Calculated properties

N5 Zr6 (C2/m, no. 12) / phonons alone in r2SCAN, at 300 K / mean free path of electrons at 300 K in r2SCAN, with any correction for spin-orbit coupling 4.2 nm / phonon-limited resistivity at 300 K 42.48 μΩ cm
Mo3 Ta4 (C2/m, no. 12) / the Boltzmann equation for a metal (on r2SCAN's electron-phonon coupling, with PBEsol's spin-orbit correction) / mean free path of electrons at 300 K in r2SCAN, with any correction for spin-orbit coupling 9.6 nm / phonon-limited resistivity at 300 K in r2SCAN, with any correction for spin-orbit coupling 10.24 μΩ cm / resistivity at 300 K of a square wire 8 nm wide in r2SCAN, with any correction for spin-orbit coupling 15.4 μΩ cm / Drude lifetime of the electrons at 300 K in r2SCAN, with any correction for spin-orbit coupling 13.3 fs / ratio of the highest to the lowest resistivity by direction 2.44 / phonon-limited resistivity at 300 K along the best direction 7.50 μΩ cm
Bi2 Zn1 Zr6 (P-62m, no. 189) / the Boltzmann equation for a metal (on r2SCAN's electron-phonon coupling, with PBEsol's spin-orbit correction) / mean free path of electrons at 300 K in r2SCAN, with any correction for spin-orbit coupling 6.7 nm / phonon-limited resistivity at 300 K 44.62 μΩ cm / resistivity at 300 K of a square wire 8 nm wide in r2SCAN, with any correction for spin-orbit coupling 29.4 μΩ cm / Drude lifetime of the electrons at 300 K in r2SCAN, with any correction for spin-orbit coupling 16.9 fs / ratio of the highest to the lowest resistivity by direction in r2SCAN, with any correction for spin-orbit coupling 4.39 / phonon-limited resistivity at 300 K along the best direction in r2SCAN, with any correction for spin-orbit coupling 21.66 μΩ cm
Al1 Pd2 Y1 (P6_3/mmc, no. 194) / phonons alone in r2SCAN, at 300 K / mean free path of electrons at 300 K in r2SCAN, with any correction for spin-orbit coupling 7.7 nm / phonon-limited resistivity at 300 K 16.51 μΩ cm
B2 NiAl (Pm-3m) / phonons alone in r2SCAN, at 300 K / mean free path of electrons at 300 K in r2SCAN, with any correction for spin-orbit coupling 18.9 nm / phonon-limited resistivity at 300 K in r2SCAN, with any correction for spin-orbit coupling 5.48 μΩ cm
B1 Zn1 Zr3 (Cmcm, no. 63) / phonons alone in r2SCAN, at 300 K / mean free path of electrons at 300 K in r2SCAN, with any correction for spin-orbit coupling 2.9 nm / phonon-limited resistivity at 300 K in r2SCAN, with any correction for spin-orbit coupling 85.00 μΩ cm
C3 N1 Sc8 (R-3m, no. 166) / phonons alone in r2SCAN, at 300 K / mean free path of electrons at 300 K in r2SCAN, with any correction for spin-orbit coupling 9.7 nm / phonon-limited resistivity at 300 K in r2SCAN, with any correction for spin-orbit coupling 30.00 μΩ cm
Ti6AlSi (P-6m2) / phonons alone in r2SCAN, at 300 K / mean free path of electrons at 300 K in r2SCAN, with any correction for spin-orbit coupling 2.7 nm / phonon-limited resistivity at 300 K 91.27 μΩ cm
Ag6 Zn7 (R-3m, no. 166) / phonons alone in r2SCAN, at 300 K / mean free path of electrons at 300 K in r2SCAN, with any correction for spin-orbit coupling 12.8 nm / phonon-limited resistivity at 300 K in r2SCAN, with any correction for spin-orbit coupling 13.93 μΩ cm
Hf2TlC MAX phase / the Boltzmann equation for a metal (on r2SCAN's electron-phonon coupling, with PBEsol's spin-orbit correction) / mean free path of electrons at 300 K in r2SCAN, with any correction for spin-orbit coupling 17.5 nm / phonon-limited resistivity at 300 K in r2SCAN, with any correction for spin-orbit coupling 13.03 μΩ cm / resistivity at 300 K of a square wire 8 nm wide in r2SCAN, with any correction for spin-orbit coupling 19.9 μΩ cm / Drude lifetime of the electrons at 300 K in r2SCAN, with any correction for spin-orbit coupling 23.2 fs / ratio of the highest to the lowest resistivity by direction 8.50 / phonon-limited resistivity at 300 K along the best direction 9.20 μΩ cm
Hf2AlC MAX phase (P6_3/mmc, no. 194) / the Boltzmann equation for a metal (on r2SCAN's electron-phonon coupling, with PBEsol's spin-orbit correction) / mean free path of electrons at 300 K in r2SCAN, with any correction for spin-orbit coupling 11.0 nm / phonon-limited resistivity at 300 K in r2SCAN, with any correction for spin-orbit coupling 16.49 μΩ cm / resistivity at 300 K of a square wire 8 nm wide in r2SCAN, with any correction for spin-orbit coupling 22.1 μΩ cm / Drude lifetime of the electrons at 300 K in r2SCAN, with any correction for spin-orbit coupling 16.7 fs / ratio of the highest to the lowest resistivity by direction 4.36 / phonon-limited resistivity at 300 K along the best direction 12.25 μΩ cm
N5 Sc4 Ta1 (Immm, no. 71) / the Boltzmann equation for a metal (on r2SCAN's electron-phonon coupling, with PBEsol's spin-orbit correction) / mean free path of electrons at 300 K in r2SCAN, with any correction for spin-orbit coupling 5.1 nm / phonon-limited resistivity at 300 K in r2SCAN, with any correction for spin-orbit coupling 48.06 μΩ cm / resistivity at 300 K of a square wire 8 nm wide in r2SCAN, with any correction for spin-orbit coupling 37.7 μΩ cm / Drude lifetime of the electrons at 300 K in r2SCAN, with any correction for spin-orbit coupling 5.1 fs / ratio of the highest to the lowest resistivity by direction 3.72 / phonon-limited resistivity at 300 K along the best direction 30.86 μΩ cm
ZrSn2 (Fddd) / the Boltzmann equation for a metal (on r2SCAN's electron-phonon coupling, with PBEsol's spin-orbit correction) / mean free path of electrons at 300 K in r2SCAN, with any correction for spin-orbit coupling 12.4 nm / phonon-limited resistivity at 300 K in r2SCAN, with any correction for spin-orbit coupling 16.23 μΩ cm / resistivity at 300 K of a square wire 8 nm wide in r2SCAN, with any correction for spin-orbit coupling 34.2 μΩ cm / Drude lifetime of the electrons at 300 K 14.1 fs / ratio of the highest to the lowest resistivity by direction in r2SCAN, with any correction for spin-orbit coupling 1.20 / phonon-limited resistivity at 300 K along the best direction in r2SCAN, with any correction for spin-orbit coupling 15.02 μΩ cm
Cu8 Pd1 Sc3 (P3m1, no. 156) / phonons alone in r2SCAN, at 300 K / mean free path of electrons at 300 K in r2SCAN, with any correction for spin-orbit coupling 4.6 nm / phonon-limited resistivity at 300 K 40.09 μΩ cm
Bi3 In3 Zr10 (P-62m, no. 189) / the Boltzmann equation for a metal (on r2SCAN's electron-phonon coupling, with PBEsol's spin-orbit correction) / mean free path of electrons at 300 K in r2SCAN, with any correction for spin-orbit coupling 3.7 nm / phonon-limited resistivity at 300 K in r2SCAN, with any correction for spin-orbit coupling 85.80 μΩ cm / resistivity at 300 K of a square wire 8 nm wide in r2SCAN, with any correction for spin-orbit coupling 60.3 μΩ cm / Drude lifetime of the electrons at 300 K in r2SCAN, with any correction for spin-orbit coupling 11.3 fs / ratio of the highest to the lowest resistivity by direction in r2SCAN, with any correction for spin-orbit coupling 2.66 / phonon-limited resistivity at 300 K along the best direction in r2SCAN, with any correction for spin-orbit coupling 50.08 μΩ cm
C1 Hf2 N1 (R-3m, no. 166) / the Boltzmann equation for a metal (on r2SCAN's electron-phonon coupling, with PBEsol's spin-orbit correction) / mean free path of electrons at 300 K in r2SCAN, with any correction for spin-orbit coupling 9.7 nm / phonon-limited resistivity at 300 K 11.19 μΩ cm / resistivity at 300 K of a square wire 8 nm wide in r2SCAN, with any correction for spin-orbit coupling 24.8 μΩ cm / Drude lifetime of the electrons at 300 K in r2SCAN, with any correction for spin-orbit coupling 9.1 fs / ratio of the highest to the lowest resistivity by direction in r2SCAN, with any correction for spin-orbit coupling 1.10 / phonon-limited resistivity at 300 K along the best direction in r2SCAN, with any correction for spin-orbit coupling 10.85 μΩ cm
beta1-Cu3Al / phonons alone in r2SCAN, at 300 K / mean free path of electrons at 300 K in r2SCAN, with any correction for spin-orbit coupling 16.7 nm / phonon-limited resistivity at 300 K 4.42 μΩ cm
C2 Hf3 S1 (P6_3/mmc, no. 194) / the Boltzmann equation for a metal (on r2SCAN's electron-phonon coupling, with PBEsol's spin-orbit correction) / mean free path of electrons at 300 K in r2SCAN, with any correction for spin-orbit coupling 15.9 nm / phonon-limited resistivity at 300 K 21.33 μΩ cm / resistivity at 300 K of a square wire 8 nm wide in r2SCAN, with any correction for spin-orbit coupling 43.4 μΩ cm / Drude lifetime of the electrons at 300 K in r2SCAN, with any correction for spin-orbit coupling 25.2 fs / ratio of the highest to the lowest resistivity by direction in r2SCAN, with any correction for spin-orbit coupling 2.06 / phonon-limited resistivity at 300 K along the best direction in r2SCAN, with any correction for spin-orbit coupling 17.66 μΩ cm
hexagonal tungsten monocarbide / the Boltzmann equation for a metal (on r2SCAN's electron-phonon coupling, with PBEsol's spin-orbit correction) / mean free path of electrons at 300 K in r2SCAN, with any correction for spin-orbit coupling 23.6 nm / phonon-limited resistivity at 300 K in r2SCAN, with any correction for spin-orbit coupling 15.07 μΩ cm / resistivity at 300 K of a square wire 8 nm wide in r2SCAN, with any correction for spin-orbit coupling 44.6 μΩ cm / Drude lifetime of the electrons at 300 K in r2SCAN, with any correction for spin-orbit coupling 39.5 fs / ratio of the highest to the lowest resistivity by direction in r2SCAN, with any correction for spin-orbit coupling 1.07 / phonon-limited resistivity at 300 K along the best direction in r2SCAN, with any correction for spin-orbit coupling 14.41 μΩ cm
Ga3 Sc4 Zn1 (R-3m, no. 166) / phonons alone in r2SCAN, at 300 K / mean free path of electrons at 300 K in r2SCAN, with any correction for spin-orbit coupling 10.5 nm / phonon-limited resistivity at 300 K in r2SCAN, with any correction for spin-orbit coupling 20.66 μΩ cm
V3Rh2 (I4/mmm) / phonons alone in r2SCAN, at 300 K / mean free path of electrons at 300 K in r2SCAN, with any correction for spin-orbit coupling 2.2 nm / phonon-limited resistivity at 300 K in r2SCAN, with any correction for spin-orbit coupling 46.88 μΩ cm
Al3 C1 Zr3 (Fd-3m, no. 227) / phonons alone in r2SCAN, at 300 K / mean free path of electrons at 300 K in r2SCAN, with any correction for spin-orbit coupling 1.7 nm / phonon-limited resistivity at 300 K in r2SCAN, with any correction for spin-orbit coupling 161.40 μΩ cm
CsCl-type MgAg / phonons alone in r2SCAN, at 300 K / mean free path of electrons at 300 K in r2SCAN, with any correction for spin-orbit coupling 26.0 nm / phonon-limited resistivity at 300 K in r2SCAN, with any correction for spin-orbit coupling 3.73 μΩ cm
Ca2 Ge2 Ru1 (C2/m, no. 12) / phonons alone in r2SCAN, at 300 K / mean free path of electrons at 300 K in r2SCAN, with any correction for spin-orbit coupling 4.3 nm / phonon-limited resistivity at 300 K in r2SCAN, with any correction for spin-orbit coupling 62.27 μΩ cm
C3 Sn1 Ti4 (P6_3/mmc, no. 194) / the Boltzmann equation for a metal (on r2SCAN's electron-phonon coupling, with PBEsol's spin-orbit correction) / mean free path of electrons at 300 K in r2SCAN, with any correction for spin-orbit coupling 9.8 nm / phonon-limited resistivity at 300 K 21.64 μΩ cm / resistivity at 300 K of a square wire 8 nm wide in r2SCAN, with any correction for spin-orbit coupling 35.7 μΩ cm / Drude lifetime of the electrons at 300 K in r2SCAN, with any correction for spin-orbit coupling 18.7 fs / ratio of the highest to the lowest resistivity by direction in r2SCAN, with any correction for spin-orbit coupling 1.84 / phonon-limited resistivity at 300 K along the best direction in r2SCAN, with any correction for spin-orbit coupling 18.34 μΩ cm
Ca1 Pd8 (I4/mmm, no. 139) / phonons alone in r2SCAN, at 300 K / mean free path of electrons at 300 K in r2SCAN, with any correction for spin-orbit coupling 8.1 nm / phonon-limited resistivity at 300 K in r2SCAN, with any correction for spin-orbit coupling 15.60 μΩ cm
P1 Pd5 Zn1 (P4/mmm, no. 123) / phonons alone in r2SCAN, at 300 K / mean free path of electrons at 300 K in r2SCAN, with any correction for spin-orbit coupling 13.7 nm / phonon-limited resistivity at 300 K 12.21 μΩ cm
In1 Sr3 Zn1 (Cmcm, no. 63) / phonons alone in r2SCAN, at 300 K / mean free path of electrons at 300 K in r2SCAN, with any correction for spin-orbit coupling 5.0 nm / phonon-limited resistivity at 300 K 70.62 μΩ cm
Rh6Zn5Ga (Cmmm) / phonons alone in r2SCAN, at 300 K / mean free path of electrons at 300 K in r2SCAN, with any correction for spin-orbit coupling 21.8 nm / phonon-limited resistivity at 300 K in r2SCAN, with any correction for spin-orbit coupling 4.22 μΩ cm
La1 Pt3 Si1 (P4mm, no. 99) / the Boltzmann equation for a metal (on r2SCAN's electron-phonon coupling, with PBEsol's spin-orbit correction) / mean free path of electrons at 300 K in r2SCAN, with any correction for spin-orbit coupling 4.9 nm / phonon-limited resistivity at 300 K 36.30 μΩ cm / resistivity at 300 K of a square wire 8 nm wide in r2SCAN, with any correction for spin-orbit coupling 36.2 μΩ cm / Drude lifetime of the electrons at 300 K in r2SCAN, with any correction for spin-orbit coupling 8.0 fs / ratio of the highest to the lowest resistivity by direction in r2SCAN, with any correction for spin-orbit coupling 1.72 / phonon-limited resistivity at 300 K along the best direction in r2SCAN, with any correction for spin-orbit coupling 26.16 μΩ cm; vs measured: resistivity 57.3 μΩ cm (polycrystal, 295 K)
Ti2SiC MAX phase / phonons alone in r2SCAN, at 300 K / mean free path of electrons at 300 K in r2SCAN, with any correction for spin-orbit coupling 7.8 nm / phonon-limited resistivity at 300 K 17.62 μΩ cm
Er2CuCd (P4/mmm) / phonons alone in r2SCAN, at 300 K / mean free path of electrons at 300 K in r2SCAN, with any correction for spin-orbit coupling 5.0 nm / phonon-limited resistivity at 300 K in r2SCAN, with any correction for spin-orbit coupling 31.44 μΩ cm